{"compound": "HgNa2S4Sn", "space_group": "I-4", "method": "hybrid DFT (HSE06)", "calculated band-gap energy [eV]": 2.6}
{"compound": "CsMoN2", "space_group": "Fd-3m", "method": "DFT (r2SCAN)", "magnetization M [Bohr magnetons per atom]": 0.0}
{"compound": "Li2Ge2NbB3O12", "space_group": "I-4", "method": "DFT (r2SCAN)", "magnetization M [Bohr magnetons per atom]": 0.0}
{"compound": "LiCuCO3", "space_group": "Cmcm", "method": "r2SCAN+rVV10 with independent particles and HSE06's gap, at 589 nm", "refractive-index anisotropy Δn at 589 nm (when below the direct energy gap)": 0.264, "sub-direct-gap refractive index n(589 nm)": 1.94}
{"compound": "BiBr2CsF2", "space_group": "P4/mmm", "method": "DFT (r2SCAN)", "formation enthalpy [eV per atom]": -2.0}
{"compound": "orthorhombic lead dichloride", "lab value": "volume 25.91 Å³/atom (diffraction)", "method": "r2SCAN+rVV10", "volume [Å³ per atom]": 26}
{"compound": "Sc(SCN)S", "space_group": "P4/nmm", "method": "r2SCAN+rVV10", "magnetization M [Bohr magnetons per atom]": 0.0}
{"compound": "RaBeO2", "space_group": "Cmce", "method": "r2SCAN, averaged at 300 K", "average hole effective mass [m_0]": 1.86}
{"compound": "caesium manganese bromide (CsMnBr3)", "space_group": "P63/mmc", "method": "r2SCAN+U+rVV10", "electron density-of-states effective mass [m_0]": 2.89, "smallest splitting between the lowest and next conduction bands near the conduction band minimum [eV]": 0.00, "smallest principal value of the conduction-band effective mass tensor [m_0]": 2.70, "largest principal value of the conduction-band effective mass tensor [m_0]": 18.76, "CB to CB+1 separation ΔE at the CBM k-point [eV]": 0.14, "valence-band DOS effective mass [m_0]": 6.30}
{"compound": "chalcopyrite Sb2SiZn", "method": "r2SCAN+rVV10", "effective mass of electrons [m_0]": 0.24}
{"compound": "CGa7Nb2", "space_group": "R-3m", "system": "wavelength: 532, thickness: 10", "method": "DFT (PBEsol)", "lowest principal plasma energy [eV]": 3.40, "reflectance (532 nm) [%]": 82, "plasmonic FOM (−Re ε/Im ε) at 532 nm": 1.38, "CIE 1976 lightness (L*)": 93, "CIELAB a*": 0.00, "b* value": 4}
{"compound": "PdSSe", "space_group": "Cc", "lab value": "PdSSe (PdS2 type): band gap 0.65 eV", "method": "DFT (r2SCAN)", "calculated band-gap energy [eV]": 0.3}